First-principles data

[r2SCAN] BaPtO3 in P6_3mc: calculated lowest direct bandgap = 2.42 eV
[HSE06] Sc3MoN4 in I-43m: calculated lowest direct bandgap = 1.64 eV, crystallographic density D_x = 5.53 g/cc, energy above the convex hull of competing phases = -35 meV/atom
[HSE06] BaZnAsF in P4/nmm: calculated lowest direct bandgap = 1.02 eV, crystallographic density D_x = 5.69 g/cc, energy above the convex hull of competing phases = -19 meV/atom
[HSE06] Cu2InBS4 in I-4: calculated lowest direct bandgap = 2.44 eV
[HSE06] BiMoO4 in Pnna: calculated lowest direct bandgap = 0.58 eV
[HSE06] La3NTe3 in Pnma: calculated lowest direct bandgap = 1.35 eV, calculated energy gap including spin-orbit interaction = 1.18 eV, crystallographic density D_x = 6.11 g/cc, energy above the convex hull of competing phases = 33 meV/atom
[r2SCANh] ZrMoO5 in Pnma: calculated lowest direct bandgap = 3.65 eV, calculated energy gap including spin-orbit interaction = 3.65 eV, crystallographic density D_x = 4.06 g/cc, energy above the convex hull of competing phases = 86 meV/atom
[HSE06] SrGa2As2O7 in Pnma: calculated lowest direct bandgap = 4.55 eV, calculated energy gap including spin-orbit interaction = 4.43 eV
[HSE06] Pb3Ti2O7 in Cmc2_1: calculated lowest direct bandgap = 3.60 eV
[HSE06] Cd2ZnTe2S in Cmc21: calculated lowest direct bandgap = 1.95 eV
[HSE06] Bi2GeTe4 in R3m: calculated lowest direct bandgap = 0.57 eV [experiment: Bi2GeTe4 (R-3m): band gap = 0.18 eV]
[HSE06] thortveitite-type In2Si2O7: calculated lowest direct bandgap = 4.79 eV
[HSE06] CuMg2GaS4 in I-42m: calculated lowest direct bandgap = 2.98 eV, calculated energy gap including spin-orbit interaction = 2.97 eV, crystallographic density D_x = 3.09 g/cc, energy above the convex hull of competing phases = 25 meV/atom
[r2SCAN+U] weberite-type Ba2U2O7: calculated lowest direct bandgap = 2.29 eV
[HSE06] Ca2SnSiAs4 in I-4: calculated lowest direct bandgap = 1.68 eV
[r2SCANh] pyrite-type CdO2: calculated lowest direct bandgap = 2.88 eV, crystallographic density D_x = 6.46 g/cc, energy above the convex hull of competing phases = 185 meV/atom
[HSE06] TlPr3O6 in Ia-3 (remark: 4f levels left out): calculated lowest direct bandgap = 2.36 eV, calculated energy gap including spin-orbit interaction = 2.32 eV
[HSE06] Cu2CdGeSe2S2 in C2: calculated lowest direct bandgap = 1.20 eV
[HSE06] Be2SnSiSb4 in I-4: calculated lowest direct bandgap = 1.04 eV
[HSE06+D3] In2SnTe in I-42d: calculated lowest direct bandgap = 0.54 eV, calculated energy gap including spin-orbit interaction = 0.32 eV, crystallographic density D_x = 5.70 g/cc, energy above the convex hull of competing phases = 60 meV/atom
[HSE06] La3CuSnSe7 in P63: calculated lowest direct bandgap = 2.23 eV
[HSE06] Lu3CuGeSe7 in P6_3: calculated lowest direct bandgap = 1.91 eV
[r2SCANh] PbSb2O6-type CaSb2O6: calculated lowest direct bandgap = 5.04 eV, calculated energy gap including spin-orbit interaction = 4.69 eV, crystallographic density D_x = 5.28 g/cc, energy above the convex hull of competing phases = -77 meV/atom [experiment: band gap = 5.0 eV (powder, optical)]
[HSE06] Sm6SbO12 in R-3 (remark: 4f levels left out): calculated lowest direct bandgap = 1.69 eV
[HSE06] Cs3HgI5 in Pbca: calculated lowest direct bandgap = 3.06 eV, calculated energy gap including spin-orbit interaction = 2.81 eV
[r2SCANh] Mg2GeSiN4 in Pmn21: calculated lowest direct bandgap = 3.91 eV, calculated energy gap including spin-orbit interaction = 3.91 eV, crystallographic density D_x = 3.86 g/cc, energy above the convex hull of competing phases = 55 meV/atom
[HSE06] Mg2CdTe3 in Cc: calculated lowest direct bandgap = 2.71 eV
[r2SCANh] SrIn2S4 in Fddd: calculated lowest direct bandgap = 3.32 eV, calculated energy gap including spin-orbit interaction = 3.29 eV, crystallographic density D_x = 4.03 g/cc, energy above the convex hull of competing phases = -46 meV/atom
[HSE06] CdP2 in Pna2_1: calculated lowest direct bandgap = 2.41 eV, calculated energy gap including spin-orbit interaction = 2.11 eV, crystallographic density D_x = 4.11 g/cc, energy above the convex hull of competing phases = -58 meV/atom [experiment: density = 4.19 g/cm³ (α, single crystal, directly measured density); CdP2 (P43212): band gap = 2.02 eV (single crystal, 293 K)]
[HSE06] VS2I2 in P-1: calculated lowest direct bandgap = 2.16 eV
[HSE06] monoclinic CuMnO2: calculated lowest direct bandgap = 2.50 eV
[HSE06] Sn2O3 in P2_1/c: calculated lowest direct bandgap = 2.65 eV, calculated energy gap including spin-orbit interaction = 2.62 eV, crystallographic density D_x = 6.18 g/cc, energy above the convex hull of competing phases = 10 meV/atom